We ran HSE on monoclinic LiGaAs2O7 (C2) and found that its theoretical electronic band gap is 4.73 eV.
When tetragonal ZnLu2O4 (I4/mmm) is calculated with SCAN, the theoretical electronic band gap is 0.92 eV.
When SnGeSe4 (C2/m) (P-3m1 order) is calculated with PBE+D3(BJ), the theoretical electronic band gap is 0.00 eV.
When InGa4As5 (I-4m2) is calculated with r²SCAN+D3(BJ), the theoretical electronic band gap is 0.66 eV. Measurements on Ga0.8In0.2As (alloy, F-43m) find a band gap of 1.13 eV (film, 300 K, direct; epitaxial single crystal on (100) GaAs, n = 1e17-1e18 cm-3, electroreflectance).
When tetragonal Ge2HfZrO6 (P4mm) is calculated with GGA-PBEsol, the theoretical electronic band gap is 1.39 eV.
We ran r²SCAN on monoclinic Zn2Hg2Se3Te (Pm) (6 GPa) and found that its theoretical electronic band gap is 0.44 eV.
When cubic Ti3WC4 (Pm-3m) (at the lattice parameters of V3WC4) is calculated with rSCAN, the theoretical electronic band gap is 0.00 eV.
We ran HSEsol on HfVO4 (P-4m2) and found that its theoretical electronic band gap is 1.10 eV.
When rhombohedral SnSi4C5 (R3m) (12 GPa) is calculated with PBE0+D3(BJ)-ATM, the theoretical electronic band gap is 2.49 eV.
When monoclinic HfNiGeSi (Pm) (ε_biax = +2.4% in the (001) plane) is calculated with GGA-PBEsol, the theoretical electronic band gap is 0.00 eV.
When B2 MgGd (Pm-3m) is calculated with GGA-PBEsol, the theoretical electronic band gap is 0.00 eV.
We ran LDA on monoclinic HfMoS4 (Pm) (ε_biax = +2% in the (001) plane) and found that its theoretical electronic band gap is 0.00 eV.
We ran GW (G0W0@PBE) on monoclinic TiSi2O6 (C2) and found that its theoretical electronic band gap is 7.20 eV.
When orthorhombic Na2MgSe2 (Ibam) (uniaxial [001] strain of +2.4%, laterally clamped) is calculated with PBE0, the theoretical electronic band gap is 3.74 eV.
We ran PBE+D3(BJ) on trigonal Zn2PI (P3m1) and found that its theoretical electronic band gap is 0.81 eV.
When trigonal In4PAsSb2 (P3m1) (ε_biax = -2.25% in the (0001) plane) is calculated with HSE, the theoretical electronic band gap is 0.00 eV.
We ran HSE on hexagonal Sc2F3Cl3 (P-6m2) and found that its theoretical electronic band gap is 3.75 eV.
When a sheet of TiZr2S6 (-1.2% uniaxial strain in its plane, at right angles to a shortest lattice vector) is calculated with GGA-PBEsol, the theoretical electronic band gap is 0.47 eV.
We ran HSE06@PBE on AuP2SbSe6 (C2) and found that its theoretical electronic band gap is 1.62 eV.
When TaNb3C4 (Pmm2) (+3.6% biaxial strain in the (100) plane, other dimensions held) is calculated with optB88-vdW, the theoretical electronic band gap is 0.00 eV.
We ran mBJ on tetragonal HfZr2TiO8 (I-42m) (uniaxially strained by +1.5% along [100]) and found that its theoretical electronic band gap is 4.33 eV.
We ran GGA-PBEsol on CaSrO4 (I422) (on the lattice of BaSrO4) (remark: doubtful) and found that its theoretical electronic band gap is 2.26 eV.
We ran PW91 on rhombohedral ScLiF4 (R-3m) and found that its theoretical electronic band gap is 5.94 eV.
We ran rev-vdW-DF2 on WMoSTe3 (P3m1) and found that its theoretical electronic band gap is 0.23 eV.
When corundum-type In2O3 (R-3c) is calculated with SCAN, the theoretical electronic band gap is 1.66 eV. In experiments on it, the optical gap is 3.7 eV (corundum (α)).
When orthorhombic GeSiO4 (Cmmm) (ε_biax = -1.5% in the (001) plane) is calculated with PBE0@PBE, the theoretical electronic band gap is 6.05 eV.
We ran GGA-PBEsol on rhombohedral Li2PBiO6 (R3) and found that its theoretical electronic band gap is 1.48 eV.
We ran r²SCAN0 on Sb2Te3 (Pnma) (+3% biaxial strain in the (100) plane) and found that its theoretical electronic band gap is 1.61 eV. In the lab, unstrained Sb2Te3 (layered quintuple-layer structure, R-3m) shows a band gap of 0.2 eV (scanning tunneling spectroscopy).
We ran r²SCAN on monoclinic Ag2CuSn (P21/m) (-2.25% biaxial strain in (010), no Poisson relaxation) and found that its theoretical electronic band gap is 0.00 eV.
We ran LDA on cubic Rb2AuInBr6 (Fm-3m) (at the lattice parameters of Rb2AuInI6) and found that its theoretical electronic band gap is 0.00 eV.
We ran PBE+rVV10L on monoclinic Mo4SSe5Te2 (Pm) (uniaxially strained by -2.25% along [010]) and found that its theoretical electronic band gap is 0.46 eV.
When PtNi3GeSi3 (Pm) (+1% biaxial strain in the (001) plane) is calculated with GGA-PBEsol, the theoretical electronic band gap is 0.00 eV.